With r2SCAN+rVV10 with HSE06 band edges, we obtain for Fm-3m SrSe(100) on Cmce LaOS(201) a valence band step from the substrate to the film of -0.173 eV and a conduction band step from the substrate to the film of 0.254 eV.

With r2SCAN+rVV10 with HSE06 band edges, we obtain for CsCl(110) deposited on PbZrO₃(001) a valence band step from the substrate to the film of -1.71 eV and a conduction band step from the substrate to the film of 1.34 eV.

Calculations on GaN covered by a-Ta₀.₇La₀.₃O₂.₂ with r2SCAN with hybrid band edges (remark: a learned potential made the glass; this method failed a lab check: barrier for electrons) yield an electron injection barrier of 1.59 eV.

With r2SCAN+rVV10, we obtain for a Co₂MnSn(100)/CaS(100) stack (remark: this method failed a lab check: work of separation) a work of separation W_sep of 1.17 J m⁻².

Calculations on P63/mmc Ti2InN(10-10) on F-43m BP(110) with r2SCAN+rVV10 with HSE06 band edges (remark: this method failed a lab check: a barrier's change between two metals on one substrate) yield an E_c − E_F at the interface of 0.964 eV and an E_F − E_v at the interface of 0.986 eV.

Calculations on Fm-3m SrO(100) on P-3m1 MgCl2(0001) with r2SCAN+rVV10 yield a work of separation W_sep of 0.230 J m⁻², a d_min (film–substrate) of 3.28 Å and an interface dipole of 0.229 eV.

Measurements on GeO2 (P3121) find a formation enthalpy of -550 kJ/mol (298 K, thermochemical tables). With r2SCAN, we obtain for alpha-quartz GeO₂ a formation enthalpy of -1.76 eV/atom.

Calculations on trigonal La₂O₃(0001) deposited on Al₅C₃N(0001) with r2SCAN+rVV10 with HSE06 band edges yield a valence band step from the substrate to the film of -2.14 eV and a conduction band step from the substrate to the film of 0.838 eV.